First-principles data

crystal, space group, system, functional, remark, result, observed
PbTi2SiO8, P3m1, -, PBEsol, -, density 2.624 g/cm³; mean distance to the nearest neighbour 1.740 Å; lattice constant a 5.885 Å; lattice constant c 9.683 Å; mean distance from the Ti site to its 4 nearest neighbours 1.802 Å, -
BaSrHf2O6, P4/mmm, -, LDA, -, theoretical smallest direct gap 3.737 eV, -
nevskite (bismuth monoselenide), -, "(0001) in-plane biaxial strain of +1%, no out-of-plane cell relaxation", r2SCAN+D3(BJ), -, theoretical band gap 0.00 eV, -
anatase-type tin dioxide, -, -, GW (G₀W₀@PBE), -, theoretical smallest direct gap 3.528 eV, "SnO2 (P42/mnm): band gap 3.6 eV (300 K, optical)"
MoReS₈W₂, Pmm2, -, PBE+D3(BJ), -, formation energy -0.82 eV per atom, -
rhombohedral chromium(III) chloride, -, "ε_[112̄0] = -0.75%, uniaxial", r2SCAN+rVV10, -, "largest spin moment on one atom 2.697 μB; energy relative to the unstrained cell 0.264 meV/atom; uniaxial stress, positive in tension -0.522 GPa", "CrCl3 (R-3): ordered moment 2.86 μB (for Cr, at 5.5 K, by neutron diffraction, on a single crystal)"
Ga₂InLuO₆, R3, -, PBEsol, -, electron effective mass 0.26 electron masses, -
Al2CS, P3m1, -1.6% biaxial strain in the (11-20) plane, PBEsol+D3, doubtful, hole mass (harmonic mean over directions) 0.531 m_e, -
Cu₂O₃Sr, Cmmm, "(001) biaxial strain, ε = -2%", SevenNet-l3i5 (machine-learned potential), -, volume 13.2 Å³ per atom, -
In₈SSe₇, P3m1, "+1.5% shear, axes [112̄0] and [0001]", PBE+D3(BJ), -, mean distance to the nearest neighbour 2.645 Å; shortest distance from S to its first shell of neighbours 2.568 Å; longest distance from S to its first shell of neighbours 2.569 Å, -
La₃Ni₈Si₆, Fmmm, -, PBE, -, lattice constant a 5.650 Å; lattice constant b 9.744 Å; lattice constant c 18.97 Å, -
Ag₂As₂FeO₇, Imma, -, PBE+U, -, magnetic moment 0.00 μB per atom, -